At the SevenNet-0 (machine-learned potential) level, AlZn₃Zr₂ [Pmm2] shows a frequency of the lowest Γ-point optical mode (negative values denote imaginary frequencies) of 75.84 cm^-1.
At the r2SCAN+D4 level, BiLi₂RbCl₆ [R3̄] shows a CBM effective mass of 1.12 m₀.
Experiment gives unstrained Ag (phase not stated) a band gap of 0 eV (a metal, no gap). At the mBEEF level, 2H-Ag (+2.25% shear strain between [11-20] and [0001]) shows a calculated band gap Eg of 0.0 eV.
According to r2SCAN, ordered Ba₀.₈Ca₀.₂S [I4/mmm] has an E_f of -2.4 eV atom⁻¹.
At the optB88-vdW level, hcp Zn [P63/mmc] (started as Cmcm) (remark: doubtful: it includes the strain energy of another functional's geometry) shows a ΔE vs. HCP of -0.02 meV/atom.
According to r2SCAN, AlYF₆ [Fm3̄m] (-3% biaxial strain in the (001) plane) has a mass density of 3.211 g/cm³, a ⟨dNN⟩ of 1.813 Å, a shortest Al–neighbor distance in the first coordination shell of 1.753 Å, a longest Al bond length in the first coordination shell of 1.819 Å and a relative change in the (001) interplanar spacing of 0.590 %.
As measured, unstrained MoMgN2 (P63/mmc) has a volume of 9.68 Å³/atom (298 K, diffraction). At the vdW-DF-C09 level, rocksaline MoMgN₂ (+1% uniaxial strain along [0001]) shows a V/N of 10 Å3/atom.
According to PBEsol, Cu₂NiAl [Pmm2] (remark: without LO-TO splitting) has a maximum zone-center phonon frequency (no LO-TO splitting) of 322 cm^-1.
Measurements on unstrained SnSe2 (P-3m1) find a band gap of 1.03 eV. According to HSE06+D3(BJ), 1T-SnSe₂ (+2% uniaxial strain along [0001], other dimensions held) has a calculated band gap Eg of 1.3 eV.
At the PBEsol level, Ta₂SiC [R3̄m] (remark: without LO-TO splitting) shows a maximum zone-center phonon frequency (no LO-TO splitting) of 706 cm^-1.
Measurements on unstrained SnS (Pnma) find a thermal conductivity of 1.23 W/(m K) (polycrystal, 295 K, less the electrons' part, laser flash). At the PET-OMat-S (machine-learned potential) level, alpha-SnS (+1% uniaxial strain along [001]) shows a directionally averaged lattice thermal conductivity κL at 300 K of 1.673 W/m-K and an isotopically pure lattice thermal conductivity κ_pure at 300 K, averaged over x, y and z of 1.700 W/m-K.
At the PET-MAD-S 1.6 (machine-learned potential) level, ordered Sr₀.₅Ca₀.₅S [R3̄m] shows a frequency of the lowest Γ-point optical mode (negative values denote imaginary frequencies) of 126.0 cm^-1.
At the r2SCAN level, Al₄Ta₂Sc [I4/mmm] shows an electron-phonon resistivity at 300 K of 20 uOhm cm.
At the MGGAC level, LuLaSi₂O₇ [C2] shows a CBM effective mass of 0.60 m₀.
According to r2SCAN+SOC, SnMgCa [P4/nmm] has a calculated band gap Eg of 0.0 eV.
According to PBEsol, YLi₂RbCl₆ [R3̄] has a Hill-averaged shear modulus GH of 8.06 GPa, a Young's modulus (Voigt–Reuss–Hill average) of 20.65 GPa, an elastic constant C11 of 33.91 GPa, an elastic constant C12 of 11.04 GPa and an elastic constant C13 of 7.60 GPa.
At the HSE06 level, NiMnTaTi [F4̄3m] (+1% biaxial strain in the (001) plane) shows a V/N of 14 Å3/atom.
According to SCAN, Ba₂SeH₂ [I4/mmm] has a V/N of 24 Å3/atom.
At the r2SCAN level, Pd₅Ti₃ [P4/mmm] (+0.8% biaxial strain in the (110) plane) shows a calculated band gap Eg of 0.0 eV.
At the r2SCAN level, CdHg₃Se₂Te₂ [R3m] (on the lattice of Hg3ZnSe2Te2) shows a calculated band gap Eg of 0.0 eV.
According to PBEsol, CdCaCs₂Sb₂ [P4̄m2] has an elastic constant C13 of 12.13 GPa, an elastic constant C33 of 27.53 GPa, an elastic constant C44 of 7.18 GPa, a Poisson's ratio from the Hill-averaged bulk and shear moduli of 0.265, a longitudinal wave speed cL in a polycrystal of 2.646 km/s and a polycrystalline transverse sound velocity of 1.496 km/s.
At the r2SCAN+SOC level, AlCuMo₆ [Pm3̄] (remark: doubtful) shows an electronic DOS in a window of about ±0.2 eV centered on the Fermi energy of 0.527 states/eV per atom.
At the r2SCAN level, Ga₃AgBa [I4mm] (+0.8% biaxial strain in the (001) plane) shows a lattice parameter a of 4.573 Å, a c-axis length of 11.09 Å, a mass density of 6.505 g/cm³, a ⟨dNN⟩ of 2.846 Å, a shortest Ag–neighbor distance in the first coordination shell of 2.680 Å and a longest Ag bond length in the first coordination shell of 2.706 Å.
At the PBEsol level, Bi₂ScNaO₆ [R3] (+1.5% biaxial strain in the (0001) plane) (remark: doubtful) shows a static relative permittivity of 24.